Q: What does LDA give for BN (F-43m)?
A: The V/N is 5.8 Å³/atom.
When BN (F-43m) is measured, the volume is 5.91 Å³/atom (diffraction).

Task: estimate the MACE-MPA-0 (machine-learned potential) result for NaInSe2 (R-3m).
Answer: V/N 24.7 Å³/atom
As measured, it has a volume of 23.79 Å³/atom (diffraction).

Q: What does PBE give for BaSi2 (P4332)?
A: The V/N is 25.7 Å³/atom.
Experimentally, BaSi2 (P-3m1) has a volume of 25.20 Å³/atom (diffraction).

Task: estimate the PBEsol result for PtNi3GeSi3 (Pm) (-1% uniaxial strain along [100]).
Answer: V/N 12.9 Å³/atom

Task: estimate the PET-MAD-S 1.6 (machine-learned potential) result for W2MoO9 (P-3m1) (+0.75% biaxial strain in the (0001) plane).
Answer: V/N 13.7 Å³/atom

Task: estimate the PET-MAD-S 1.6+D3(BJ) (machine-learned potential) result for monoclinic ordered Sb2Se0.5Te2.5 (Cm, no. 8) (under an applied pressure of 4 GPa).
Answer: V/N 28.3 Å³/atom

Task: estimate the GFN1-xTB (tight binding) result for CuPt-ordered Ga0.5Al0.5As (under an applied pressure of 0.5 GPa).
Answer: V/N 22.6 Å³/atom

Task: estimate the SCAN result for B2 AlSc.
Answer: V/N 19.0 Å³/atom

Q: What does PBEsol give for wurtzite cadmium(II) sulfide (under uniaxial strain of -2.4% in the [0001] direction)?
A: The V/N is 24.5 Å³/atom.
Experiment gives unstrained CdS (P63mc) a volume of 25.12 Å³/atom (diffraction).

Q: What does PBEsol give for trigonal ordered Nb0.5Ta0.5N (P-3m1, no. 164)?
A: The V/N is 10.6 Å³/atom.

Task: estimate the PBEsol result for trigonal AsB2GaN2 (P3m1, no. 156) (under an applied pressure of 7.5 GPa).
Answer: V/N 10.0 Å³/atom

Q: What does PBEsol give for Lu4PdGe8 (Pmm2) (at 10 GPa)?
A: The V/N is 17.4 Å³/atom.

Q: What does BLYP give for trigonal ordered Ga0.5Al0.5N (P3m1, no. 156)?
A: The V/N is 11.5 Å³/atom.

Task: estimate the PBE+D3(BJ) result for monoclinic Bi2Sb4Se2Te7 (C2/m, no. 12).
Answer: V/N 30.8 Å³/atom

Task: estimate the PBEsol result for trigonal AsFeMoP (P3m1, no. 156).
Answer: V/N 13.7 Å³/atom

Q: What does LDA give for AgCuO (Cmcm)?
A: The V/N is 12.5 Å³/atom.

Task: estimate the PBEsol result for tetragonal CaH4Rb2 (I4/mmm, no. 139) ((110) plane strained biaxially by -3%).
Answer: V/N 19.6 Å³/atom
In experiments on unstrained CaH4Rb2 (I4/mmm), the volume is 21.57 Å³/atom (diffraction).

Q: What does PET-OMat-S (machine-learned potential) give for rhombohedral Co3InS2Sn (R-3m, no. 166) ((11-20) plane strained biaxially by +3%)?
A: The V/N is 16.4 Å³/atom.

Task: estimate the rigid-ion Morse (force field) result for trigonal silicon dioxide (P3121, no. 152) ((0001) plane strained biaxially by +3.6%).
Answer: V/N 13.5 Å³/atom
Experimentally, unstrained SiO2 (P3221) has a volume of 12.56 Å³/atom (298 K, diffraction).

Q: What does MACE-MPA-0 (machine-learned potential) give for Fe5CuSe6 (R-3) (+1.5% biaxial strain in the (0001) plane)?
A: The V/N is 16.5 Å³/atom.

Q: What does PBE+D3(BJ) give for orthorhombic Bi2Sr2Zn (Ibam, no. 72)?
A: The V/N is 33.4 Å³/atom.

Q: What does PBEsol give for O4Sc2Zn spinel ((001) plane strained biaxially by -1%)?
A: The V/N is 11.6 Å³/atom.

Q: What does r²SCAN give for SrPt2 (Fd-3m)?
A: The V/N is 20.1 Å³/atom.

Task: estimate the PET-OMat-S (machine-learned potential) result for rhombohedral CNNb2 (R-3m, no. 166) ((10-10) plane strained biaxially by -0.75%).
Answer: V/N 11.2 Å³/atom

Q: What does r²SCAN give for rock-salt barium sulphide (Fm-3m, no. 225)?
A: The V/N is 33.6 Å³/atom.
When BaS (Fm-3m) is measured, the volume is 32.58 Å³/atom (diffraction).

Q: What does PBE give for WAl4 (Cm) (+1% biaxial strain in the (010) plane)?
A: The V/N is 16.4 Å³/atom.

Task: estimate the PBEsol result for hexagonal Au3Cu3Sn2 (P-6m2, no. 187).
Answer: V/N 16.6 Å³/atom

Task: estimate the r²SCAN result for trigonal Ba3O9Sn2Zr (P-3m1, no. 164).
Answer: V/N 14.3 Å³/atom

Q: What does SevenNet-l3i5 (machine-learned potential) give for CoZrNi2Si4 (Pm) (remark: doubtful: it relaxed to a cell whose proportions differ from the given one's by over 8%)?
A: The V/N is 13.3 Å³/atom.

Task: estimate the CHGNet 0.3.0 (machine-learned potential) result for orthorhombic Fe7Pd (Cmmm, no. 65) (under uniaxial strain of +1% in the [100] direction).
Answer: V/N 12.3 Å³/atom

Q: What does PBE give for Cd4S2SeTe (Pmmm)?
A: The V/N is 23.6 Å³/atom.

Task: estimate the LAK result for orthorhombic ordered Sn0.5Ge0.5O2 (Pnc2, no. 30).
Answer: V/N 10.7 Å³/atom